Calculated properties

SbScTe₃, nanosheet by GGA-PBE => hole eff. mass (directional harmonic avg.) 0.522 m₀
monoclinic ordered Sn₀.₇₅Si₀.₂₅O₂ [No. 12] by GGA-PBEsol => hole eff. mass (directional harmonic avg.) 1.481 m₀
cerussite (lead carbonate) by r²SCAN+rVV10 => hole eff. mass (directional harmonic avg.) 1.497 m₀
wurtzite CuCl [P63mc], -1.6% uniaxial strain along [1-100] by revPBE => hole eff. mass (directional harmonic avg.) 1.417 m₀, E_strain 0.414 meV/atom, σ_uniaxial (tensile > 0) -0.366 GPa; vs observed: unstrained CuCl (F-43m): hole mass = 2 m_e (experimental value from a literature table)
GeSi3O8 [Pmmm], -0.5% uniaxial strain along [001] by GGA-PBE => hole eff. mass (directional harmonic avg.) 1.311 m₀, E_strain 0.310 meV/atom, σ_uniaxial (tensile > 0) -2.304 GPa
orthorhombic tantala (Ta₂O₅) [No. 25], -2% biaxial strain in the (001) plane by r²SCAN+rVV10 => hole eff. mass (directional harmonic avg.) 1.873 m₀
Cs2S3 [Cmc21] by PW91 => hole eff. mass (directional harmonic avg.) 3.394 m₀
monoclinic ordered Hf₀.₅Ti₀.₅I₄ [No. 3], -1% uniaxial strain along [100] by PBE+D3(BJ) => hole eff. mass (directional harmonic avg.) 0.544 m₀, E_strain 0.419 meV/atom, σ_uniaxial (tensile > 0) -0.338 GPa
rhombohedral AlGaS₃ [No. 155] by GGA-PBE => hole eff. mass (directional harmonic avg.) 0.624 m₀
tetragonal BaCaHf₂O₆ [No. 121], on the lattice of SrCaHf2O6 by r²SCAN+rVV10 (remark: doubtful) => hole eff. mass (directional harmonic avg.) 1.280 m₀
Cd5ZnSSe5 [Cm], +1.2% uniaxial strain along [010] by LAK => hole eff. mass (directional harmonic avg.) 0.316 m₀
tetragonal GaN₄Sc₂Y [No. 139] by mBJ => hole eff. mass (directional harmonic avg.) 0.494 m₀
orthorhombic ordered Sn₀.₅Ge₀.₅S [No. 26] by r²SCAN => hole eff. mass (directional harmonic avg.) 0.590 m₀
YSc2In3N6 [I4mm] by GGA-PBEsol (remark: doubtful) => hole eff. mass (directional harmonic avg.) 0.680 m₀
Ge6SeTe5 [Cm], -1% biaxial strain in the (001) plane by r²SCAN => hole eff. mass (directional harmonic avg.) 0.196 m₀, E_strain 1.033 meV/atom, mean in-plane normal stress in the tension-positive convention -0.552 GPa
tetragonal BaO₆PbTi₂ [No. 123] by r²SCAN+rVV10 (remark: doubtful) => hole eff. mass (directional harmonic avg.) 1.067 m₀
trigonal CdS₃Zn₂ [No. 156] by GGA-PBEsol => hole eff. mass (directional harmonic avg.) 0.460 m₀
monoclinic cadmium metastannate (CdSnO₃) [No. 12] by SCAN (remark: doubtful) => hole eff. mass (directional harmonic avg.) 2.683 m₀
rhombohedral Al₅As₅Ga₂Sb₂ [No. 160] by GGA-PBEsol (remark: doubtful: the gap is so narrow that the bands may be inverted) => hole eff. mass (directional harmonic avg.) 0.162 m₀
ScAl3O6 [R32], R32 order with 50% unlike pairs by GGA-PBEsol => hole eff. mass (directional harmonic avg.) 1.166 m₀, energy relative to the R3 ordering 33.33 meV/atom
Na2Li3F5 [I4/mmm], +3% biaxial strain in the (001) plane by GGA-PBEsol (remark: doubtful) => hole eff. mass (directional harmonic avg.) 3.419 m₀
trigonal ordered WS₀.₇₅Se₁.₂₅ [No. 156], -1% biaxial strain in the (0001) plane by LDA => hole eff. mass (directional harmonic avg.) 0.921 m₀
trigonal ordered Ga₀.₆₂₅Al₀.₃₇₅Se [No. 156], +3% biaxial strain in the (0001) plane, other dimensions held by PBE+D3 => hole eff. mass (directional harmonic avg.) 0.238 m₀
cubic AsClLi₆O₅ [No. 216] by GGA-PBEsol (remark: doubtful) => hole eff. mass (directional harmonic avg.) 2.415 m₀
rhombohedral CdO₄Sc₂ [No. 160] by GGA-PBEsol (remark: doubtful) => hole eff. mass (directional harmonic avg.) 1.125 m₀
monoclinic Mg₃SSe₅Zn₃ [No. 8], +0.75% biaxial strain in the (001) plane by LDA => hole eff. mass (directional harmonic avg.) 0.351 m₀, E_strain 0.875 meV/atom, mean in-plane normal stress in the tension-positive convention 0.788 GPa
orthorhombic indium fluoride (InF₃) [No. 62], on the lattice of BiF3 by GGA-PBEsol (remark: doubtful) => hole eff. mass (directional harmonic avg.) 2.992 m₀
β-sodium disulfide [No. 194] by r²SCAN => hole eff. mass (directional harmonic avg.) 1.047 m₀
MgSiN2 [R3m] by GGA-PBE (remark: doubtful) => hole eff. mass (directional harmonic avg.) 0.875 m₀
AgAlO2 [R3m] by GGA-PBE (remark: doubtful) => hole eff. mass (directional harmonic avg.) 1.387 m₀
trigonal GaIn₅P₆ [No. 156] by PBE+D4 => hole eff. mass (directional harmonic avg.) 0.139 m₀
trigonal ordered AlAs₀.₅Sb₀.₅ [No. 156] by revPBE (remark: doubtful: the gap is so narrow that the bands may be inverted) => hole eff. mass (directional harmonic avg.) 0.204 m₀